First-principles data

We ran M06-SX on wolframite-type MgO$_{4}$W [P2/c] ((001) in-plane biaxial strain of -0.5%) and found that its calculated VBM–CBM gap is 5.59 eV. Experimentally, unstrained MgO4W (P2/c) has a band gap of 4.95 eV (77 K, excitation threshold of thermally stimulated luminescence).
When Cu$_{4}$Ge$_{2}$SSe$_{4}$Te [Cm] ((010) in-plane biaxial strain of -2%) is calculated with HSE12, the calculated VBM–CBM gap is 1.29 eV.
When Ta2Se3 [P21/m] is calculated with HISS, the calculated VBM–CBM gap is 0.00 eV.
When BaSr₃SeTe₃ [Amm2, orthorhombic] (-2% equibiaxial strain in (010)) is calculated with GLLB-SC, the calculated VBM–CBM gap is 3.29 eV.
We ran r2SCAN+D3(BJ) on As$_{5}$S$_{3}$SbSe$_{6}$ [Cm] and found that its calculated VBM–CBM gap is 0.69 eV.
When Hg3Zn2S5 [R3m] (-1% biaxial strain in the (11-20) plane) is calculated with r2SCAN meta-GGA, the calculated VBM–CBM gap is 0.37 eV.
We ran HSE06 hybrid DFT on Cd$_{3}$HgTe$_{8}$Zn$_{4}$ [R3m] and found that its calculated VBM–CBM gap is 1.37 eV.
When C$_{12}$H$_{14}$N$_{2}$O$_{2}$S$_{4}$ [P2$_{1}$/c] is calculated with DSH+SOC, the calculated VBM–CBM gap is 3.47 eV.
We ran DFT-LDA on Al$_{3}$Ga$_{2}$InP$_{6}$ [P3m1] and found that its calculated VBM–CBM gap is 1.06 eV.
We ran r2SCAN meta-GGA on AgNaS$_{4}$SnZn [I-4] ((100) in-plane biaxial strain of +1%) and found that its calculated VBM–CBM gap is 1.33 eV.
We ran r2SCAN+rVV10 on HfSSe$_{5}$Sn$_{2}$ [P3m1] and found that its calculated VBM–CBM gap is 0.90 eV.
When Al$_{2}$GaP$_{3}$ [P3m1] (under uniaxial strain of +0.8% in the [0001] direction) is calculated with GW (G₀W₀@PBE), the calculated VBM–CBM gap is 2.21 eV.